Computed values

| compound | symmetry | case | method | remark | result | lab value |
|---|---|---|---|---|---|---|
| NaSb | #14 | -0.8% (100) biaxial strain | DFT (PBEsol) | - | volume 28.8 Å³ per atom | unstrained NaSb (P21/c): volume = 29.80 Å³/atom (diffraction) |
| InAlBN3 | P3m1 | - | DFT (r2SCAN) | doubtful | hole mass (harmonic mean over directions) 0.592 m_e | - |
| Ni2AlAs | #26 | - | DFT (PBEsol) | - | volume 13.0 Å³ per atom | - |
| TiMo7 | #10 | - | DFT (PBE) | - | density of states within about 0.2 eV of the Fermi level 0.554 states/eV per atom | - |
| rutile tin(IV) oxide | - | +1.5% (110) biaxial strain | rigid-ion Morse (force field) | without LO-TO splitting | highest zone-center phonon 834 cm⁻¹ | unstrained SnO2 (P42/mnm): highest zone-centre phonon = 781 cm⁻¹ (Raman) |
| Zn4Te3S | #215 | -0.8% (001) biaxial strain | PET-OMAD-S (machine-learned potential) | - | volume 25.5 Å³ per atom | - |
| Be5Zn | #191 | - | PET-OMAD-S (machine-learned potential) | - | formation energy 0.10 eV per atom | - |
| Cd3Al | P-6m2 | on the lattice of In3Al | DFT (PBE) | doubtful | density of states within about 0.2 eV of the Fermi level 0.381 states/eV per atom; mean Fermi velocity 11.23 10⁵ m/s | - |